First-principles data

At the r2SCAN meta-GGA level, PtNiTi<sub>6</sub> (space group Pm-3, cubic) (superlattice with 1/1 periodicity) shows a density of states N(E) averaged over approximately E<sub>F</sub> ± 0.4 eV of 1.183 states/eV per atom.

At the LC-ωPBE level, full-Heusler TiFe<sub>2</sub>Ge (space group Fm-3m, cubic) (remark: doubtful: differences from other cells or methods may come from unequal k-meshes, smearings or other settings) shows a theoretical E<sub>g</sub> of 6.20 eV.

According to r²SCAN+D3(BJ), AlGaSeS (space group P3m1, trigonal) has an average electron effective mass of 0.53 m0.

At the PET-OMat-S (machine-learned potential) level, Ru<sub>2</sub>CoSb (space group P4/mmm, tetragonal) (remark: not the ground state) shows an E<sub>f</sub> of 0.23 eV atom⁻¹.

At the LDA+U level, ZnMnSr<sub>2</sub>O<sub>2</sub>SeS (space group P3m1, trigonal) (superlattice with 1/1 periodicity) shows a net magnetization of 0.62 μB/atom.

At the r²SCAN+D3(BJ) level, WMo<sub>3</sub>Te<sub>2</sub>S<sub>2</sub>Se<sub>4</sub> (space group Pm, monoclinic) (superlattice with 4/4 periodicity) shows an E<sub>f</sub> of -0.65 eV atom⁻¹.

According to PET-MAD-S 1.6 (machine-learned potential), bcc tantalum has a mean atomic volume of 18.1 Å³ per atom. Experimentally, it has a volume of 18.06 Å³/atom (diffraction).

At the SevenNet-l3i5 (machine-learned potential) level, Ga<sub>4</sub>YNdSb<sub>2</sub> (space group P4/mmm, tetragonal) (superlattice with 2/2 periodicity) shows a mean atomic volume of 23.3 Å³ per atom.

According to DFT (PBEsol), Bi<sub>2</sub>Sn<sub>2</sub>InTl (space group Pm, monoclinic) (superlattice with 2/2 periodicity) has a mean atomic volume of 28.3 Å³ per atom.

According to r2SCAN meta-GGA, Mg<sub>2</sub>BeSSe<sub>2</sub> (space group Imm2, orthorhombic) has a theoretical E<sub>g</sub> of 3.39 eV.

At the r2SCAN meta-GGA level, Nb<sub>2</sub>KRbO<sub>6</sub> (space group Amm2, orthorhombic) (superlattice with 1/1 periodicity) shows an average electron effective mass of 0.58 m0.

According to PET-MAD-S 1.6 (machine-learned potential), Ba2Cu2BiAs (space group P-6m2) (1 + 1 superlattice) has a Θ<sub>D</sub> (elastic) of 219.5 K.

At the r2SCAN meta-GGA level, Ni<sub>2</sub>Mn<sub>2</sub>Pt (space group P4/m, tetragonal) (superlattice with 1/1 periodicity) shows a R at 589 nm of 53.68 %, a 589 nm extinction coefficient of 3.151, a real part of the complex refractive index at 193 nm of 1.213 and a 193 nm extinction coefficient of 1.848.

At the DFT (PBEsol) level, Pd<sub>4</sub>Mn<sub>2</sub>SiGe (space group Amm2, orthorhombic) (superlattice with 1/1 periodicity) shows a mean separation ⟨d⟩ between silicon and its 11 closest neighbors of 2.655 Å.

According to MS-PBEl, WTaAs<sub>2</sub> (space group P2<sub>1</sub>/c, monoclinic) (superlattice with 2/2 periodicity) has a theoretical E<sub>g</sub> of 0.00 eV.

According to AM05, La2AgPb (space group Fm-3m) has an E<sub>f</sub> of -0.43 eV atom⁻¹.

At the DFT (PBEsol) level, Mn2FeAl (space group P4/mmm) shows a mean atomic volume of 11.6 Å³ per atom.

According to HISS, Ti2AgAu (space group Pmm2) (1 + 1 superlattice) (remark: doubtful) has a mean atomic volume of 17.2 Å³ per atom.

At the DFT (PBEsol) level, Na2SrCaSb2 (space group P-4m2) (4 + 4 superlattice) shows an orientationally averaged effective hole mass (harmonic average) of 3.661 m0.

At the SOGGA11 level, Ni<sub>2</sub>B (dinickel boride) (space group I4/mcm, tetragonal) shows a mean atomic volume of 9.3 Å³ per atom. In the lab, it shows a volume of 8.82 Å³/atom (diffraction).

At the r2SCAN meta-GGA level, CoCu2Ni2 (space group I4mm) shows an E<sub>f</sub> of 0.07 eV atom⁻¹.

At the MACE-MPA-0 (machine-learned potential) level, Y2SnGe (space group Amm2) (1 + 1 superlattice) shows an E<sub>f</sub> of -0.81 eV atom⁻¹.

At the MACE-MPA-0 (machine-learned potential) level, SnGeS4 (space group I-4) (1 + 1 superlattice) shows a Θ<sub>D</sub> (elastic) of 202.3 K.

According to PBEsol+D3(BJ), BaHOBr (space group P6<sub>3</sub>mc, hexagonal) (remark: doubtful) has an orientationally averaged effective hole mass (harmonic average) of 1.863 m0.

According to DFT-LDA, rhombohedral Al1 Ga2 In1 O4 (space group R-3m, #166) (1:1 superlattice) (remark: doubtful: it includes the strain energy of another functional's geometry) has an E<sub>f</sub> of -1.91 eV atom⁻¹.

At the r2SCAN meta-GGA level, SbTeSe (space group C2/m, monoclinic) shows an orientationally averaged effective hole mass (harmonic average) of 0.433 m0.

At the PET-OMAD-S (machine-learned potential) level, Nb5Pd (space group P4/mmm) shows an E<sub>f</sub> of -0.09 eV atom⁻¹.

According to HSE06 hybrid DFT, Al2SnBi2 (space group I4/mmm) (remark: doubtful: it includes the strain energy of another functional's geometry) has an E<sub>f</sub> of 0.23 eV atom⁻¹.

At the HSE06 hybrid DFT level, Zn<sub>2</sub>NiCuGe (space group P2/c, monoclinic) (superlattice with 2/2 periodicity) shows a mean atomic volume of 14.2 Å³ per atom.

At the PET-OMAD-S (machine-learned potential) level, Ag<sub>4</sub>Pd (space group Immm, orthorhombic) shows a Θ<sub>D</sub> (elastic) of 256.3 K.

According to r2SCAN meta-GGA, Ga<sub>2</sub>CoIr<sub>2</sub>FeMn<sub>2</sub> (space group P-4m2, tetragonal) has a mean atomic volume of 13.2 Å³ per atom.

According to DFT (PBEsol), TlZn<sub>2</sub>Nb (space group P4/mmm, tetragonal) has a mean atomic volume of 16.8 Å³ per atom.